According to HSE06, the (010) face of LiCNS in Pnma (thickness t = 5.4 Å) (remark: doubtful: the cells may differ in a second way, such as a distortion that only some of them made, so their differences needn't come from the stated change) has a theoretical direct gap E_g,dir of 5.089 eV.
According to HSE06, the (110) face of full-Heusler Sr2AuBi (thickness t = 5.6 Å) has a theoretical direct gap E_g,dir of 0.951 eV.
At the GGA-PBEsol level, the (100) face of In2GaP2As in I-4m2 (thickness t = 6.1 Å) shows a theoretical direct gap E_g,dir of 0.777 eV.
According to r2SCAN+SOC, the (100) face of InAlBP3 in Pmn2_1 (thickness t = 11.1 Å) has a theoretical direct gap E_g,dir of 1.414 eV.
At the LDA level, the (001) face of SiGe in Pmma (H-terminated 16.6 Å slab) shows a theoretical direct gap E_g,dir of 0.688 eV.
According to HISS, the (110) face of indium gallium arsenide (InGa2As3) in C222_1 (thickness t = 16.5 Å) has a theoretical direct gap E_g,dir of 1.743 eV.
According to rev-vdW-DF2, the (110) face of beta-Sr2GeN2 (thickness t = 4.8 Å) has a theoretical direct gap E_g,dir of 0.991 eV.
According to HISS+SOC, the (100) face of K2NiF4-type Sr2RuO4 (thickness t = 7.7 Å) (remark: doubtful) has a theoretical direct gap E_g,dir of 1.980 eV.
At the HISS level, Zr2TiS6 in C2/m shows a theoretical direct gap E_g,dir of 1.876 eV.
At the HISS level, a slab model of the (110) surface of lead tin selenide (Pb3SnSe4) (~12 Å thick ({100} of the parent cubic lattice), outermost Sn replaced by Zn) shows a theoretical direct gap E_g,dir of 1.202 eV.
According to PBEsol+D3(BJ), the (001) face of indium arsenide (InAs) in P4_2/mnm (thickness t = 4.3 Å) has a theoretical direct gap E_g,dir of 1.815 eV. Experiment gives bulk InAs (zinc blende, F-43m) a band gap of 0.42 eV.
According to HSE06, the (100) surface of Rb5Cl4I in I4/mmm (9.6 Å film) has a theoretical direct gap E_g,dir of 4.063 eV.
At the optB88-vdW level, MoSSe in R3m shows a theoretical direct gap E_g,dir of 1.485 eV.
According to HISS+SOC, the (100) surface of BaMg2As2 in I4/mmm (8.6 Å film) has a theoretical direct gap E_g,dir of 1.126 eV.
At the HSE06 level, MgCd3Zn2S6 in P31m shows a theoretical direct gap E_g,dir of 2.724 eV.
According to HISS, magnesium lead sulfide (MgPb2S3) in P-3m1 has a theoretical direct gap E_g,dir of 1.625 eV and a reciprocal of the direction-averaged inverse hole effective mass of 0.241 m₀.
According to HSEsol, the (11-20) surface of TlCdSbCl6 in P312 (10.2 Å film) has a theoretical direct gap E_g,dir of 4.168 eV.
According to GGA-PBEsol, the (010) face of brookite TiO2 (thickness t = 4.6 Å) has a theoretical direct gap E_g,dir of 3.446 eV. Experimentally, bulk TiO2 (brookite, Pbca) has a band gap of 3.2 eV (approximate).
According to HSE06, the (010) face of Bi4SeTe5 in C2/m (thickness t = 8.7 Å) has a theoretical direct gap E_g,dir of 0.580 eV.
According to MS0, CuGa2AsTe2 in I-4m2 has a theoretical direct gap E_g,dir of 0.152 eV.
At the HISS level, the (100) face of rubidium silver gold hydride (Rb2AgAuH6) in I4/mmm (thickness t = 11.7 Å) shows a theoretical direct gap E_g,dir of 4.030 eV.
At the r²SCAN level, PbSn2S2Se in Cmc2_1 shows a theoretical direct gap E_g,dir of 0.439 eV.
At the r²SCAN level, the Cs-Sr-Bi compound CsSrBi in P4/nmm shows a theoretical direct gap E_g,dir of 1.296 eV.
According to r2SCAN+D3(BJ), a two-dimensional crystal of HfZr2S3Se3 in R3 (3L) has a theoretical direct gap E_g,dir of 1.579 eV.
According to N12-SX, the (010) face of strontium hafnium telluride (Sr2HfTe4) in Pbam (thickness t = 13.1 Å) has a theoretical direct gap E_g,dir of 1.452 eV.
At the HSE06 level, scandium bismuth sulfide (ScBiS3) in P2_1/m shows a theoretical direct gap E_g,dir of 2.068 eV.
According to r²SCAN, the (100) face of K2HOBr in P2_1/m (thickness t = 6.3 Å) has a theoretical direct gap E_g,dir of 3.980 eV.
At the GW (G0W0 from r2SCAN) level, the (010) face of GaAl2B2N5 in Imm2 (thickness t = 7.1 Å) shows a theoretical direct gap E_g,dir of 3.336 eV.
According to TPSS, a two-dimensional crystal of tantalum tungsten molybdenum oxide (Ta2WMoO11) in R3m (2L) has a theoretical direct gap E_g,dir of 2.868 eV.
At the GW (G0W0 from r2SCAN) level, the (010) face of mercury zinc telluride (Hg3Zn2Te5) in Imm2 (thickness t = 11.2 Å) shows a theoretical direct gap E_g,dir of 1.917 eV.
According to r²SCAN, the (100) face of B5P2AsSb2 in C2 (thickness t = 15.3 Å) has a theoretical direct gap E_g,dir of 0.464 eV.
According to HISS, the (11-20) surface of CsScS2 in R3m (9.6 Å film) has a theoretical direct gap E_g,dir of 3.353 eV.